Calculated properties

compound; space group; case; theory; remark; result; lab value
ordered NaSn0.5Ge0.5I3; R3; -; LDA; -; mean atomic volume 35.3 Å3/atom; -
Mg2PbGeN4; Pmn21; on the lattice of Mg2SnGeN4; r²SCAN; doubtful; static εr 10.5; -
Ta2AgCu; P4mm; -; PET-MAD-S 1.6 (machine-learned potential); without LO-TO splitting; highest phonon wavenumber at q = 0 (without LO–TO splitting) 180 cm-1; -
ordered Ga0.5Al0.5P; C2/m; under 1 GPa; GGA-PBEsol; without LO-TO splitting; highest phonon wavenumber at q = 0 (without LO–TO splitting) 470 cm-1; -
Au2CdSiTe4; I-42m; -; optB88-vdW; -; E_form -0.10 eV/atom; -
calcium silver gallium telluride Ca2AgGaTe4; I-42m; -; GGA-PBEsol; -; E_form -0.72 eV/atom; -
RuNi7; Fm-3m; -; SevenNet-0 (machine-learned potential); -; E_form 0.04 eV/atom; -
indium aluminum nitride In5AlN6; Pmm2; -; r²SCAN; -; mean atomic volume 14.6 Å3/atom; -
calcium zinc oxide CaZnO2; Cmcm; -; DD-RSH-CAM; -; computed minimum direct band gap 5.174 eV; -
BaIrNiGa intermetallic; R3m; -; r²SCAN; -; "lattice constant a 4.266 Å; cell parameter along the c axis 16.94 Å; volumetric mass density 8.543 g/cm³; average nearest-neighbor distance 2.662 Å"; -
LaNi5Al2 intermetallic; I4/mmm; -; SCAN; -; DOS within ~0.2 eV of EF 0.405 states/eV per atom; -
Cu3SbS4; P-43m; -; optB88-vdW; -; "VRH Poisson's ratio 0.377; polycrystalline longitudinal elastic wave velocity vl 4.531 km s⁻¹; S-wave velocity of the polycrystalline material 2.012 km s⁻¹; ΘD (elastic) 246.9 K"; -
ZrTiZnGa; I-4m2; -; PET-MAD-S 1.6 (machine-learned potential); -; mean atomic volume 16.9 Å3/atom; -
tin carbide Sn5C3; I-42m; -; PET-OMat-S+D3(BJ) (machine-learned potential); -; "elastic modulus C44 67.38 GPa; VRH Poisson's ratio 0.261; Vickers hardness HV from an empirical formula 7.505 GPa; polycrystalline longitudinal elastic wave velocity vl 4.844 km s⁻¹; S-wave velocity of the polycrystalline material 2.757 km s⁻¹; ΘD (elastic) 336.2 K"; -
ZrTa2Pd3Zn6 intermetallic; Imm2; -; GGA-PBEsol; -; bulk modulus K 159 GPa; -
MnRuAl; P4/nmm; -; GGA-PBEsol; -; "volumetric mass density 8.259 g/cm³; average nearest-neighbor distance 2.479 Å; lattice constant a 2.818 Å; cell parameter along the c axis 9.269 Å; average Ru-site bond length (8 nearest neighbors) 2.601 Å"; -
HfVTi2N4; Pmmm; -; PET-MAD-S 1.6 (machine-learned potential); -; E_form -1.77 eV/atom; -
AlB2-type titanium diboride; -; -; MS-B86bl; -; DOS within ~0.4 eV of EF 0.134 states/eV per atom; -
Pb4MgS5; R-3m; -; HISS; -; mean atomic volume 24.5 Å3/atom; -
CdGaAsSe; R3m; -; GGA-PBEsol; -; lowest q = 0 optical phonon frequency ν_opt (minus sign if imaginary) 42.71 cm-1; -
ordered Sc0.75Al0.25N; Pm-3m; under 10 GPa; r²SCAN; -; "lattice constant a 4.360 Å; volumetric mass density 4.364 g/cm³; average nearest-neighbor distance 2.180 Å; shortest Sc nearest-neighbour distance 2.180 Å; distance from Sc to its farthest first-shell neighbor 2.180 Å; relative volume change -4.095 %"; -
NbRu intermetallic; Cmmm; -; LDA; -; mean atomic volume 15.1 Å3/atom; NbRu (P4/mmm): volume = 15.21 Å³/atom (diffraction)
NbOClBr2; C2; -; SevenNet-l3i5+D3(BJ) (machine-learned potential); without LO-TO splitting; highest phonon wavenumber at q = 0 (without LO–TO splitting) 668 cm-1; -
In2TaAsO8; Cmmm; -; HISS; -; "S-wave velocity of the polycrystalline material 3.703 km s⁻¹; ΘD (elastic) 547.6 K"; -